Simulation summary

AgCuGa2Se4 (I-4) (at 6 GPa) was studied in DFT-HSE06, where its calculated bandgap energy equals 1.61 eV.
BiYNa₂Te₄ (P2/m, #10) (biaxially strained by -1% in the (100) plane) was studied in DFT-PBEsol, where its calculated bandgap energy equals 1.40 eV.
Ga₄InP₂Sb₃ (R3m, #160) was studied in DFT (LDA), where its calculated bandgap energy equals 0.00 eV.
Within DFT-HSE06, YSc₃O₆ (R3̄, #148) is found to have a calculated bandgap energy of 5.91 eV.
Within DFT-HSE06, RhLaGe₃ (I4mm, #107) (in the LaCoGe₃ lattice) is found to have a calculated bandgap energy of 0.00 eV. Experiment gives unstrained RhLaGe3 (I4mm) a band gap of 0 eV (a metal, no gap).
BaNa₂SiTe₄ (I4̄2m, #121) (in the Na₂BaSiSe₄ lattice) was studied in SCAN, where its calculated bandgap energy equals 1.06 eV.
Within DD-RSH-CAM, alpha-lithium oxide is found to have a calculated bandgap energy of 8.87 eV. Experimentally, it has a band gap of 8.0 eV.
ordered Sn₀.₂₅Ge₀.₁₂₅Si₀.₆₂₅ (P4̄2m, #111) (+4.5% [110] uniaxial strain) was studied in DFT-HSE06, where its calculated bandgap energy equals 0.41 eV.
spinel germanium nitride (+2% [001] uniaxial strain) was studied in WC, where its calculated bandgap energy equals 1.95 eV.
MgZr2Rh (P4mm) (at 4.5 GPa) was studied in DFT-HSE06, where its calculated bandgap energy equals 0.00 eV.
CdAu₂SiS₃Te (Cm, #8) was studied in DFT-HSE06, where its calculated bandgap energy equals 0.99 eV.
LiVTe2 (P63/mmc) (+2% biaxial strain in the (0001) plane) was studied in B1WC, where its calculated bandgap energy equals 0.79 eV.